Computed values

Measurements on CaGa2O4 (Pna21) find a volume of 12.69 Å³/atom (diffraction). CaGa2O4 [Pna21] was studied in PBE+D3, where its average volume per atom equals 13.2 Å³ per atom. In the lab, TlI (Pm-3m) shows a zone-centre TO phonon of 52 cm⁻¹ (CsCl type). Within vdW-DF-cx, CsCl-type thallous iodide [Pm3̄m, No. 221] is found to have a TO phonon wavenumber at the Brillouin zone centre of 38.3 cm-1.